First-principles data

Task: estimate the DD-RSH-CAM result for KBrF2 (R-3m).
Answer: theoretical minimum direct band gap 7.693 eV

Task: estimate the HSE result for AlBN2 (P-4m2) (+1% biaxial strain in the (001) plane).
Answer: theoretical minimum direct band gap 4.389 eV

Task: estimate the HSE result for Ca4AsBiO (I4mm).
Answer: theoretical minimum direct band gap 1.951 eV and hole eff. mass (directional harmonic avg.) 0.281 m_e

Task: estimate the HSE result for YAlI4 (C2/m).
Answer: theoretical minimum direct band gap 1.197 eV

Q: What does GW (G0W0 from r2SCAN) give for Ga2AlPAs2 (P3m1)?
A: The theoretical minimum direct band gap is 2.214 eV.

Experiment gives BP (F-43m) a smallest direct gap of 4.25 eV (film, photo- and electroreflectance).
Q: What does GW (G0W0 from PBE) give for zinc-blende BP (F-43m)?
A: The theoretical minimum direct band gap is 4.282 eV.

Q: What does r²SCAN give for HgZn3Se2Te2 (P3m1) (remark: doubtful: the gap is so narrow that the bands may be crossed or inverted)?
A: The theoretical minimum direct band gap is 0.036 eV.

Task: estimate the DD-RSH-CAM result for Fr6Te2SeS (P3).
Answer: theoretical minimum direct band gap 3.342 eV

Q: What does HSE give for KIn3As2Te2 (P-4m2)?
A: The theoretical minimum direct band gap is 0.894 eV.

Q: What does r²SCAN give for Li2TlNO4 (I-42m)?
A: The theoretical minimum direct band gap is 3.554 eV.

In experiments on TeO2 (alpha-TeO2 (paratellurite), P41212) at ambient pressure, the smallest direct gap is 3.79 eV (powder, diffuse reflectance spectroscopy).
Q: What does DD-r2SCANH give for tellurium dioxide (C2) (at 3 GPa)?
A: The theoretical minimum direct band gap is 4.326 eV.

Task: estimate the HSE result for ZnHg3Se4 (I-42m) (on the lattice of CdHg3Se4).
Answer: theoretical minimum direct band gap 0.219 eV

Task: estimate the MVS result for LuBiO4 (C2/c) (on the lattice of ScBiO4).
Answer: theoretical minimum direct band gap 1.871 eV

Task: estimate the r2SCAN+rVV10 result for Tl2PdHgCl6 (C2/m) (+3% shear strain between [001] and [010]).
Answer: theoretical minimum direct band gap 1.726 eV

Q: What does HSE give for KLiGeF6 (P312)?
A: The theoretical minimum direct band gap is 8.914 eV.

Task: estimate the MS1 result for BeAg2GeS4 (I-42m).
Answer: theoretical minimum direct band gap 1.131 eV

Task: estimate the HSE12 result for SrMgSi (Pnma).
Answer: theoretical minimum direct band gap 0.553 eV

Q: What does HISS give for LaLuNb2O8 (Cm) (+1% biaxial strain in the (001) plane)?
A: The theoretical minimum direct band gap is 5.274 eV.

Q: What does HSE give for SrBeSbH (P3m1) (on the lattice of CaBeSbH)?
A: The theoretical minimum direct band gap is 2.711 eV.

In experiments on unstrained BeO (P63mc), the band gap is 10.6 eV.
Task: estimate the DD-RSH-CAM result for bromellite (beryllium oxide) (+1.8% shear strain between [11-20] and [0001]).
Answer: theoretical minimum direct band gap 11.66 eV

Task: estimate the DD-PBE0 result for PbTiTeO6 (P312).
Answer: theoretical minimum direct band gap 3.179 eV

Q: What does GGA-PBEsol give for Rb2HfIBr5 (I4mm)?
A: The theoretical minimum direct band gap is 2.612 eV.

Task: estimate the r²SCAN result for InGaSSe2 (Cc).
Answer: theoretical minimum direct band gap 1.550 eV

Task: estimate the GLLB-SC result for ordered Mg0.75Zn0.25O (Cmmm) (+3.6% biaxial strain in the (001) plane).
Answer: theoretical minimum direct band gap 5.519 eV

Task: estimate the HSE result for Cd2SnTe2Se2 (P2) (at 6 GPa).
Answer: theoretical minimum direct band gap 0.938 eV

Q: What does HSE give for Lu2YAlO6 (R-3) (on the lattice of La2YAlO6)?
A: The theoretical minimum direct band gap is 5.309 eV.

Task: estimate the WC result for ZrSSe (R-3m).
Answer: theoretical minimum direct band gap 1.180 eV

Q: What does evGW@r2SCAN give for Cs2MgH4 (I4/mmm)?
A: The theoretical minimum direct band gap is 6.140 eV.

When BaO (NaCl type, Fm-3m) at ambient pressure is measured, the smallest direct gap is 3.98 eV (single crystal, 2 K, direct gap at X point).
Q: What does GLLB-SC give for BaO (P63/mmc) (at 4 GPa)?
A: The theoretical minimum direct band gap is 4.951 eV.

Task: estimate the DD-PBE0 result for SrGeN2 (I-42d).
Answer: theoretical minimum direct band gap 4.225 eV

Q: What does HSE give for BaSrPb2O6 (Imm2)?
A: The theoretical minimum direct band gap is 0.874 eV.

Task: estimate the GGA-PBEsol result for GaAl2P2Sb (Imm2) (on the lattice of GaAl2P2As).
Answer: theoretical minimum direct band gap 0.652 eV